First-principles data

Q: What does DFT-HSE06 give for YCu3As2 [P-3m1] (on the lattice of YCu3P2) (remark: without LO-TO splitting)?
A: The ω$_{max}$(Γ) is 249 cm^-1.

Q: What does DFT-PBEsol give for triclinic RbTl$_{3}$Si$_{2}$Se$_{6}$ [P1, triclinic]?
A: The reciprocal of the direction-averaged inverse hole effective mass is 0.930 m0, the Voigt–Reuss–Hill shear modulus is 7.37 GPa, the VRH Young's modulus is 19.19 GPa, the highest Γ-point phonon frequency of the simulation cell is 449.4 cm^-1, the ΔE$_{mix}$ vs. P$\bar{1}$ Tl$_{2}$SiSe$_{3}$ and P$\bar{1}$ Rb$_{2}$SiSe$_{3}$ is -4.944 meV/atom and the ν$_{VRH}$ is 0.301.

Q: What does DFT-r2SCAN give for CrCo2Ga [I4/mmm]?
A: The DOS near E$_{F}$ (about ±0.4 eV) is 0.815 states/eV per atom, the DOS spin polarization near E$_{F}$ is 57.38 %, the highest Γ-point phonon frequency of the simulation cell is 289.6 cm^-1 and the largest local spin magnetic moment μ$_{spin}$ is 1.700 Bohr magnetons.

Q: What does DFT (LDA) give for hexagonal BaCdOSe [P6$_{3}$mc, hexagonal] (+1.5% (0001) biaxial strain)?
A: The E(ε) − E(0) is 3.485 meV/atom and the ⟨σ$_{∥}$⟩ (tension positive) is 1.567 GPa.

Task: estimate the DFT-PBEsol result for rhombohedral LiSmS$_{2}$ [R$\bar{3}$m, rhombohedral] ([0001]–[11$\bar{2}$0] shear strain: +1.12%).
Answer: lowest zone-center optical phonon frequency (negative if imaginary) 154.6 cm^-1

Task: estimate the SevenNet-0 (machine-learned potential) result for tetragonal ZrRu$_{2}$Zn [P4/mmm, tetragonal].
Answer: atomic volume 15.9 Å³ per atom

Q: What does PET-OMat-S+D3(BJ) (machine-learned potential) give for InVO4 [Cmcm] (-1.6% uniaxial strain along [100])?
A: The E(ε) − E(0) is 1.560 meV/atom and the stress along the uniaxial loading direction (positive for tension) is -2.175 GPa.

Q: What does r2SCAN+SOC give for BaCuSn2 [R-3m]?
A: The DOS near E$_{F}$ (about ±0.2 eV) is 0.306 states/eV per atom and the Fermi velocity averaged over the Fermi surface is 7.010 10⁵ m/s.

Q: What does MACE-MPA-0 (machine-learned potential) give for tetragonal W$_{3}$Cr$_{5}$ [P4/mmm, tetragonal]?
A: The enthalpy of formation is 0.07 eV/atom.

Task: estimate the DFT-HSE06 result for orthorhombic CaO$_{2}$ [Immm, orthorhombic].
Answer: atomic volume 12.8 Å³ per atom

Task: estimate the r2SCAN+rVV10 result for HfZr3N2 [Amm2].
Answer: DOS near E$_{F}$ (about ±0.2 eV) 0.423 states/eV per atom

Task: estimate the DFT-PBEsol result for triclinic Cs$_{3}$KLi$_{4}$O$_{4}$ [P1, triclinic].
Answer: enthalpy of formation -1.35 eV/atom

Task: estimate the PET-OMat-S (machine-learned potential) result for tetragonal NiCuIn$_{4}$ [I422, tetragonal].
Answer: Voigt–Reuss–Hill shear modulus 14.71 GPa, VRH Young's modulus 41.27 GPa, elastic stiffness coefficient c$_{11}$ 100.5 GPa, elastic stiffness coefficient c$_{12}$ 59.39 GPa, elastic stiffness coefficient c$_{13}$ 59.73 GPa and elastic stiffness coefficient c$_{33}$ 80.84 GPa

Task: estimate the DFT-PBEsol result for TiTa [P4/mmm].
Answer: enthalpy of formation 0.11 eV/atom

Q: What does PET-OMAD-S (machine-learned potential) give for orthorhombic Mg$_{2}$Pd$_{2}$Al [Immm, orthorhombic] (uniaxially strained by +1.5% along [001], zero transverse strain)?
A: The lowest zone-center optical phonon frequency (negative if imaginary) is 68.57 cm^-1.

Q: What does HISS give for tetragonal MgLa$_{2}$Al [P4/mmm, tetragonal]?
A: The DOS near E$_{F}$ (about ±0.2 eV) is 0.677 states/eV per atom and the Fermi velocity averaged over the Fermi surface is 2.848 10⁵ m/s.

Task: estimate the DFT-HSE06 result for monoclinic YSc$_{3}$O$_{8}$ [Cm, monoclinic].
Answer: mass per unit volume 4.391 g/cm^3, average nearest-neighbor distance 1.892 Å, a-axis lattice constant 12.86 Å, b-axis length 3.452 Å, length of lattice vector c 6.609 Å and β (conventional cell) 114.9 deg

Task: estimate the SevenNet-0 (machine-learned potential) result for tetragonal Ba$_{3}$Tl$_{2}$O$_{5}$Se [P4/mmm, tetragonal].
Answer: elastic stiffness coefficient c$_{11}$ 74.60 GPa, elastic stiffness coefficient c$_{12}$ 85.79 GPa, elastic stiffness coefficient c$_{13}$ 29.77 GPa, elastic stiffness coefficient c$_{33}$ 49.55 GPa and elastic stiffness coefficient c$_{44}$ 6.69 GPa

Task: estimate the PET-OMAD-S (machine-learned potential) result for tetragonal Ga$_{2}$BiSb [P$\bar{4}$m2, tetragonal].
Answer: Voigt–Reuss–Hill shear modulus 21.05 GPa, VRH Young's modulus 54.32 GPa, highest Γ-point phonon frequency of the simulation cell 200.8 cm^-1, ΔE$_{mix}$ vs. F$\bar{4}$3m GaSb and F$\bar{4}$3m GaBi 6.535 meV/atom, ν$_{VRH}$ 0.290 and polycrystalline longitudinal sound velocity 3.310 km s⁻¹

Q: What does HSE06+BSE give for hexagonal KLaO$_{2}$ [P6$_{3}$/mmc, hexagonal] (remark: doubtful)?
A: The E$_{b}$ (lowest direct exciton) is 0.787 eV, the energy of the first bright exciton is 4.514 eV and the n at 589 nm including e–h interaction is 1.933.

Task: estimate the r2SCAN+rVV10 result for rhombohedral SnSb$_{2}$S$_{2}$Te$_{2}$ [R3m, rhombohedral] (uniaxially strained by +2.4% along [1$\bar{1}$00], zero transverse strain).
Answer: lowest zone-center optical phonon frequency (negative if imaginary) 25.61 cm^-1

Task: estimate the DFT-PBEsol result for TaRhNiCu [I-4m2].
Answer: bulk modulus 242 GPa

Q: What does DFT-PBEsol give for orthorhombic Mo$_{2}$CuRh [Pmm2, orthorhombic]?
A: The atomic volume is 13.8 Å³ per atom.

Task: estimate the DFT-r2SCAN result for tetragonal SrRhZnAl$_{2}$ [I4mm, tetragonal].
Answer: lowest zone-center optical phonon frequency (negative if imaginary) 110.7 cm^-1

Q: What does SevenNet-l3i5 (machine-learned potential) give for orthorhombic In$_{2}$Al$_{2}$GaN$_{4}$As [Imm2, orthorhombic]?
A: The Θ$_{D}$ (elastic) is 404.7 K.

Q: What does HSE06+D3(BJ) give for MgPb2I6 [C2/m] (remark: without LO-TO splitting)?
A: The ω$_{max}$(Γ) is 213 cm^-1.

Task: estimate the LDA (VWN) result for LaLuO3 [P-6m2].
Answer: reciprocal of the direction-averaged inverse hole effective mass 1.767 m0

Q: What does DFT-PBEsol give for CuAg3In2 [P2/m] (remark: doubtful: it relaxed to a cell whose proportions differ from the given one's by over 8%)?
A: The atomic volume is 17.4 Å³ per atom.

Task: estimate the DFT-r2SCAN result for rhombohedral LaAlF$_{6}$ [R$\bar{3}$, rhombohedral] (remark: doubtful).
Answer: reciprocal of the direction-averaged inverse hole effective mass 5.845 m0

Task: estimate the RS-DDH result for CaBiAsO6 [P312].
Answer: calculated energy band gap 4.01 eV

Q: What does DFT (LDA) give for tetragonal Bi$_{2}$OS$_{2}$ [P4/nmm, tetragonal]?
A: The calculated energy band gap is 0.80 eV.
Measurements on it find a band gap of 0.99 eV (tetragonal layered, CeOBiS2 type, powder, diffuse reflectance).

Task: estimate the PET-OMAD-S (machine-learned potential) result for CaZnAgSi2 [I-4m2].
Answer: elastic stiffness coefficient c$_{44}$ 53.67 GPa, ν$_{VRH}$ 0.260, polycrystalline longitudinal sound velocity 5.346 km s⁻¹, isotropic aggregate V$_{S}$ 3.044 km s⁻¹ and Θ$_{D}$ (elastic) 384.6 K